Simulation summary

| Formula | Symmetry | System | expt. | Functional | B_0 [GPa] |
|---|---|---|---|---|---|
| tetragonal YPd2Si2 | I4/mmm | - | - | PBEsol | 145 |
| α-potassium hydrogen fluoride | I4/mcm | - | bulk modulus 25.1 GPa (powder) | PBEsol | 29 |
| trigonal Ga2InN3 | P3m1 | - | - | PBEsol | 165 |
| β-cobalt monoaluminide | - | external pressure of 3 GPa | CoAl (CsCl type, Pm-3m) at ambient pressure: bulk modulus 162 GPa | PBEsol | 207 |
| tetragonal B2NP | I-42d | (110)-plane biaxial strain: +0.5% | - | PBEsol | 235 |
| tetragonal TiTaWC3 | I4mm | - | - | PBEsol | 332 |
| cubic Si7Ge | P-43m | - | - | PBEsol | 91 |
| α-GeTe | R3m | - | bulk modulus 36.7 GPa (resonant ultrasound spectroscopy at room temperature) | PBEsol | 44 |
| tetragonal NiPtCu2 | I4/mmm | - | - | PBEsol | 213 |
| Au | Fm-3m | - | bulk modulus 180 GPa (fcc) | LDA | 191 |
| rhombohedral Ba2SrAl3Si3H3 | R3 | - | - | PET-OMAD-S (machine-learned potential) | 50 |
| half-Heusler TiNiGe | - | - | - | PBEsol | 160 |